C4H10N4O2 (P-1): calculated and measured properties

Volume. Calculations give 8.326 Å³/atom with PET-OMat-S+D3(BJ) (machine-learned potential), 8.306 Å³/atom with HSE06+D3 and 8.047 Å³/atom with r²SCAN+rVV10. Measurements give 8.77 Å³/atom (295 K, diffraction).